Computed values

## Al3P2As (space group P3m1), +1.5% biaxial strain in the (0001) plane
PET-OMat-S (machine-learned potential) results
cell volume per atom: 22 Å³/atom

## LiCd2GaS4 (space group I-42m)
r2SCAN results
cell volume per atom: 23 Å³/atom

## Al4TeSeS2 (space group R3m), at 4 GPa
rVV10 results
cell volume per atom: 23 Å³/atom

## RbCrTe2 (space group R3m)
PBEsol results
cell volume per atom: 30 Å³/atom

## Ga2AlP3 (space group I-4m2), at 1.5 GPa
r2SCAN results
cell volume per atom: 20 Å³/atom

## HfTiVN3 (space group Imm2)
r2SCAN results
cell volume per atom: 10 Å³/atom

## BaScZn2Ge2 (space group P-3m1)
PBEsol results
cell volume per atom: 21 Å³/atom

## SrMg6InGa (space group P4mm)
PBEsol results
cell volume per atom: 24 Å³/atom

## Y2InGaN4 (space group Amm2)
r²SCAN+D3(BJ)-ATM results
cell volume per atom: 16 Å³/atom

## TaNbSi3C5 (space group P3m1), at 6 GPa
mBEEF results
cell volume per atom: 11 Å³/atom

## BaHgGa2Al (space group I-4m2)
PBEsol results
cell volume per atom: 23 Å³/atom

## BaSc2Zn2 (space group Cmmm)
PET-OMat-S (machine-learned potential) results
cell volume per atom: 27 Å³/atom

## scandium disilicide (space group I4_1/amd)
r2SCAN results
cell volume per atom: 17 Å³/atom
experiment: ScSi2 (P6/mmm): volume 14.97 Å³/atom (diffraction)

## AgBiSTe (space group R3m)
HSE06 results
cell volume per atom: 26 Å³/atom

## Ge3Se4O2 (space group P1), -2.4% biaxial strain in the (010) plane
PET-OMAD-S (machine-learned potential) results
cell volume per atom: 22 Å³/atom

## HfPd5Zn (space group P4/mmm)
PBEsol results
cell volume per atom: 16 Å³/atom

## magnesium molybdate (space group Cmcm)
PET-OMAD-S (machine-learned potential) results
cell volume per atom: 13 Å³/atom
experiment: MgMoO4 (C2/m): volume 13.23 Å³/atom (293 K, diffraction)

## calcium peroxide (space group C2/c), +1% uniaxial strain along [010]
r2SCAN results
cell volume per atom: 12 Å³/atom

## In2GaAs2Sb (space group P3m1), -0.8% uniaxial strain along [0001]
PBEsol results
cell volume per atom: 28 Å³/atom

## HfAu4 (space group I4/m)
PBEsol results
cell volume per atom: 17 Å³/atom

## In2Ga2N3Sb (space group R3m), at 16 GPa
LDA results
cell volume per atom: 15 Å³/atom

## CsLi2P (space group R-3m)
r2SCAN results
cell volume per atom: 25 Å³/atom

## kesterite CdAg2SnS4
HSE06 results
cell volume per atom: 25 Å³/atom

## ferroelectric lithium tantalate (space group R3c), +3% uniaxial strain along [0001]
MS1 results
cell volume per atom: 11 Å³/atom
experiment: unstrained LiTaO3 (R3c): volume 10.57 Å³/atom (293 K, diffraction)